First-principles data

Ge<sub>2</sub>TeI<sub>2</sub> (R-3m)
functional: r²SCAN
crystal density: 5.27 g/cm³
signed distance to the hull of all other phases (positive above): 43 meV atom⁻¹
atomization energy per atom: 2.68 eV atom⁻¹

TaNbO<sub>3</sub>F<sub>3</sub> (R3m)
functional: r²SCAN
ΔH<sub>f</sub>: -3.19 eV atom⁻¹

Ba<sub>2</sub>Bi<sub>3</sub> (I-43d)
functional: r²SCAN
volume per atom: 43.1 Å³ per atom
experimental value: Ba2Bi3 (Immm): volume 38.43 Å³/atom (293 K, diffraction)

alpha'-Sr<sub>2</sub>SiO<sub>4</sub> (Pnma)
functional: HSE06
calculated band gap E<sub>g</sub>: 6.24 eV

IrTe (R-3m)
functional: r2SCAN+D4
volume per atom: 22.4 Å³ per atom
experimental value: IrTe (P63/mmc): volume 18.09 Å³/atom (diffraction)

Sc3HfN4 (Pm-3m)
functional: r²SCAN
magnetic moment per atom: 0.00 Bohr magnetons per atom

CsIr<sub>5</sub>S<sub>8</sub> (C2/m)
functional: HSE06
calculated minimum direct band gap: 1.76 eV

K2NiF4-type Ba<sub>2</sub>SnO<sub>4</sub>, (001) surface plane
functional: r²SCAN
surface energy per unit area: 0.55 J/m^2

ScAsSe<sub>3</sub> (I4/m)
functional: r2SCAN+rVV10
crystal density: 4.05 g/cm³
atomization energy per atom: 4.04 eV atom⁻¹

ThCu2P2 (P-3m1), temperature: 300, grain: 50
functional: Boltzmann equation in PET-MAD, on a structure that the potential relaxed and DFT didn't
Tr(κ<sub>L</sub>)/3 at 300 K (BTE, ML interatomic potential): 6.16 W/(m K)
BTE-calculated κ<sub>latt</sub> in the direction of easiest heat flow at 300 K (ML interatomic potential): 7.73 W/(m K)
Boltzmann-transport lattice thermal conductivity κ<sub>l</sub> along the poorest-conducting direction at 300 K from a machine-learned force field: 3.02 W/(m K)
max-to-min anisotropy ratio of the phonon thermal conductivity at 300 K from BTE calculations with a machine-learned force field: 2.56
orientation-averaged phonon thermal conductivity at 300 K excluding phonon-isotope scattering (BTE with MLIP force constants): 6.21 W/(m K)
mean frequency-normalised phonon linewidth at 300 K from MLIP-based Boltzmann transport: 1.36 %

Ag<sub>2</sub>MgSiSe<sub>4</sub> (I-42m)
functional: strained cells' levels (r2SCAN, without spin-orbit coupling)
electron deformation potential: 4.6 eV

LiSnBi<sub>3</sub> (R3m)
functional: r²SCAN
crystal density: 8.01 g/cm³
signed distance to the hull of all other phases (positive above): 83 meV atom⁻¹
atomization energy per atom: 2.42 eV atom⁻¹
DOS at E<sub>F</sub>: 0.155 per eV per atom

PdAs2 (Pnnm)
functional: phonons alone in r2SCAN, at 300 K
r2SCAN electron mean free path at 300 K: 18.0 nm

ZrMoN2 (Pnma)
functional: r2SCAN+DMFT at 600 K with no U on the anions
DMFT optical conductivity integrated up to 0.5 eV, normalized to the band-structure value: 98 %
light transmittance τ<sub>v</sub> (10 nm film, DMFT): 26 %
fraction of incident solar energy absorbed by the flat metal surface in DMFT: 53 %
absorption coefficient at a wavelength of 633 nm from dynamical mean-field theory: 37.9 per μm
DMFT reflectance at 633 nm: 43 %
paramagnetic gap from the DMFT optics calculation: 0.0 eV

Sr<sub>4</sub>Bi<sub>3</sub>I (Im-3m)
functional: r2SCAN+rVV10
magnetic moment per atom: 0.00 Bohr magnetons per atom

InGaN2 (I-42d)
functional: HSE06
calculated minimum direct band gap: 1.53 eV
experimental value: In0.5Ga0.5N (alloy, wurtzite, P63mc): band gap 1.75 eV (film, 295 K, optical absorption)

rutile-type RuO<sub>2</sub>
functional: r²SCAN
calculated band gap E<sub>g</sub>: 0.00 eV
experimental value: band gap 0 eV (rutile, metallic, no gap)

LiLuO<sub>2</sub> (I4<sub>1</sub>/amd), (101) surface plane
functional: r²SCAN
surface energy per unit area: 1.01 J/m^2

SiC<sub>2</sub> (R-3m), temperature: 900, bands: hse06, carriers: holes, doping: 19
functional: strained cells' stresses (r2SCAN)
longitudinal modulus M passed to AMSET: 104 GPa

Au4WO5 (I4)
functional: r2SCAN+U
magnetic moment per atom: 0.00 Bohr magnetons per atom

TiSi<sub>3</sub>C<sub>4</sub> (P3m1), (11-20) surface plane
functional: r²SCAN
ionization energy: 5.44 eV

Zr<sub>3</sub>In (Pm-3m)
functional: r2SCAN+rVV10
volume per atom: 22.0 Å³ per atom
experimental value: volume 22.18 Å³/atom (diffraction)

Rb<sub>3</sub>Y<sub>2</sub>ScSe<sub>2</sub>S<sub>4</sub> (P-3m1)
functional: r²SCAN
volume per atom: 27.5 Å³ per atom

MgSiAs<sub>2</sub> (Pna2<sub>1</sub>)
functional: r2SCANh
ΔH<sub>f</sub>: -0.43 eV atom⁻¹